Simulation summary

Formula	Space group	System	measured	Method	Remark	Result
SnInSb	No. 186	magnesium substituting for indium, x_Mg = 12.5%	-	r²SCAN	-	lattice parameter a 4.292 Å; unit-cell parameter c 11.14 Å; mean distance between the dopant and its 6 nearest neighbours 3.081 Å; ΔV/V (per-atom volumes) -1.004 %
Ga3NiBa	No. 107	-	-	r²SCAN	-	lattice parameter a 4.423 Å; unit-cell parameter c 10.58 Å; crystal density 6.502 g/cm³; average nearest-neighbor distance 2.656 Å; shortest interatomic distance 2.478 Å
WNb2TiC2	No. 6	-	-	r²SCAN	-	lattice parameter a 4.868 Å; b lattice parameter 3.070 Å; unit-cell parameter c 10.69 Å
PtBa	No. 194	aluminum substituting for platinum, x_Al = 12.5%	-	r²SCAN	-	lattice parameter a 5.227 Å; unit-cell parameter c 5.316 Å; mean distance between the dopant and its 2 nearest neighbours 2.455 Å; ΔV/V (per-atom volumes) 3.275 %
Al3In4Sb7	No. 8	-	-	r²SCAN	-	lattice parameter a 7.828 Å; b lattice parameter 4.520 Å; unit-cell parameter c 25.98 Å
SnMgC2O6	No. 148	germanium substituting for carbon, 1-in-14 replacement	-	r²SCAN	-	lattice parameter a 4.910 Å; unit-cell parameter c 16.76 Å; mean distance between the dopant and its 3 nearest neighbours 1.798 Å; ΔV/V (per-atom volumes) 2.210 %
NiFeTe	-	manganese substituting for iron in a sheet, 1-in-8 replacement	-	r²SCAN	-	lattice parameter a 4.044 Å; height difference Δz between the highest and lowest atoms 4.574 Å; mean distance between the dopant and its 13 nearest neighbours 2.722 Å; ΔA_atom/A_atom 0.523 %
tellurium tetraiodide	No. 2	selenium substituting for iodine (1-fold site), 1-in-24 replacement	-	rVV10	-	lattice parameter a 7.066 Å; b lattice parameter 7.200 Å; unit-cell parameter c 8.450 Å; average distance from the dopant site to its nearest neighbor 2.463 Å; ΔV/V (per-atom volumes) -1.857 %
Zn5Pt6Zr	No. 12	-	-	r²SCAN	-	lattice parameter a 4.076 Å; b lattice parameter 12.12 Å; unit-cell parameter c 7.227 Å
Y5Si3	P63/mcm	Cd substituting for Si, 16.7% Cd	-	r²SCAN	-	lattice parameter a 8.519 Å; unit-cell parameter c 6.468 Å; mean distance between the dopant and its 11 nearest neighbours 3.271 Å; ΔV/V (per-atom volumes) 2.864 %
Ir2La3	No. 148	barium substituting for lanthanum (14-fold site), 1-in-18 replacement	-	r²SCAN	-	lattice parameter a 8.930 Å; unit-cell parameter c 17.54 Å; mean distance between the dopant and its 14 nearest neighbours 3.397 Å; ΔV/V (per-atom volumes) 0.543 %
FeRuP4	No. 10	-	-	r²SCAN	-	lattice parameter a 5.023 Å; b lattice parameter 2.820 Å; unit-cell parameter c 5.771 Å; crystal density 5.704 g/cm³; average nearest-neighbor distance 2.261 Å; interaxial angle β in the conventional cell 90.04 deg
chalcopyrite cadmium silicon arsenide	-	-	a = 5.884, c = 10.882 Å (chalcopyrite, 298 K)	HSE06	-	lattice parameter a 5.922 Å; unit-cell parameter c 10.95 Å
UFe4Al8	C2/m	Ge substituting for Al (12-fold site), 1 in 16	-	PBEsol	-	lattice parameter a 9.902 Å; b lattice parameter 8.616 Å; unit-cell parameter c 4.935 Å; mean distance between the dopant and its 12 nearest neighbours 2.706 Å; ΔV/V (per-atom volumes) -0.175 %
V2CsS2O	No. 123	manganese substituting for vanadium, 1-in-8 replacement	-	r²SCAN	-	lattice parameter a 3.981 Å; unit-cell parameter c 7.591 Å; mean distance between the dopant and its 2 nearest neighbours 2.049 Å; ΔV/V (per-atom volumes) 0.832 %
RhNbZr2	No. 123	palladium substituting for rhodium, 1-in-8 replacement	-	r²SCAN	-	lattice parameter a 3.319 Å; unit-cell parameter c 6.886 Å; mean distance between the dopant and its 8 nearest neighbours 2.878 Å; ΔV/V (per-atom volumes) 0.286 %
NiTa	No. 194	-	-	r²SCAN	-	lattice parameter a 4.943 Å; unit-cell parameter c 7.972 Å
kesterite-type copper zinc germanium sulfide	-	titanium substituting for germanium, 1-in-4 replacement	-	r²SCAN	-	lattice parameter a 5.314 Å; unit-cell parameter c 10.54 Å; mean distance between the dopant and its 4 nearest neighbours 2.293 Å; ΔV/V (per-atom volumes) 0.409 %
NaHS	R3m	Sb substituting for S, 1 in 12	-	r²SCAN	-	lattice parameter a 4.479 Å; unit-cell parameter c 9.145 Å; average distance from the dopant site to its nearest neighbor 1.711 Å; ΔV/V (per-atom volumes) 4.132 %
CuAg3Pd4	No. 12	-	-	r²SCAN	-	lattice parameter a 5.565 Å; b lattice parameter 5.565 Å; unit-cell parameter c 8.395 Å
Ge4Bi3InTe10	No. 6	-	-	r2SCAN+rVV10	-	lattice parameter a 7.368 Å; b lattice parameter 4.233 Å; unit-cell parameter c 17.79 Å
SrB2S4	No. 148	-	a = 8.605, c = 21.542 Å (diffraction)	PBEsol	-	lattice parameter a 8.598 Å; unit-cell parameter c 21.45 Å
MoTa6C7	No. 12	vanadium substituting for tantalum (site 1 of 3), 1-in-18 replacement	-	r²SCAN	-	lattice parameter a 10.43 Å; b lattice parameter 3.132 Å; unit-cell parameter c 9.423 Å; mean distance between the dopant and its 6 nearest neighbours 2.198 Å; ΔV/V (per-atom volumes) -0.707 %
GaTi3	No. 223	-	-	r²SCAN	-	lattice parameter a 5.054 Å
calcium magnesium nitride	No. 164	-	a = 3.54, c = 6.091 Å	r²SCAN	-	lattice parameter a 3.530 Å; unit-cell parameter c 6.058 Å
HfTi2BaO6	No. 31	-	-	r²SCAN	-	lattice parameter a 7.940 Å; b lattice parameter 5.648 Å; unit-cell parameter c 5.476 Å
SnAgSb	No. 216	-	-	PBEsol	-	lattice parameter a 6.735 Å; crystal density 7.574 g/cm³; average nearest-neighbor distance 2.916 Å; mean separation ⟨d⟩ between silver and its 8 closest neighbors 2.916 Å
Hf4S5Se2Te	Cm	As substituting for S (site 2 of 5), 1 in 20	-	r2SCAN+D3(BJ)	-	lattice parameter a 25.37 Å; b lattice parameter 3.682 Å; unit-cell parameter c 6.404 Å; mean distance between the dopant and its 3 nearest neighbours 2.595 Å; ΔV/V (per-atom volumes) 0.134 %
stannite-type SnCdCu2Te4	-	calcium substituting for copper, 1-in-8 replacement	-	r²SCAN	-	lattice parameter a 6.342 Å; unit-cell parameter c 12.56 Å; mean distance between the dopant and its 4 nearest neighbours 2.993 Å; ΔV/V (per-atom volumes) 4.411 %
NiPd2Pt2Co3	No. 115	copper substituting for cobalt (site 3 of 3), 1-in-12 replacement	-	r²SCAN	-	lattice parameter a 3.821 Å; unit-cell parameter c 7.263 Å; mean distance between the dopant and its 12 nearest neighbours 2.677 Å; ΔV/V (per-atom volumes) 0.358 %
IrMnCaGe2	No. 119	nickel substituting for iridium, x_Ni = 11.1%	-	PBEsol	-	lattice parameter a 4.012 Å; unit-cell parameter c 10.64 Å; mean distance between the dopant and its 4 nearest neighbours 2.360 Å; ΔV/V (per-atom volumes) -0.457 %
tetragonal SFRO	-	barium substituting for strontium, 1-in-6 replacement	-	r²SCAN	doubtful	lattice parameter a 5.582 Å; unit-cell parameter c 7.933 Å; mean distance between the dopant and its 12 nearest neighbours 2.826 Å; ΔV/V (per-atom volumes) 1.243 %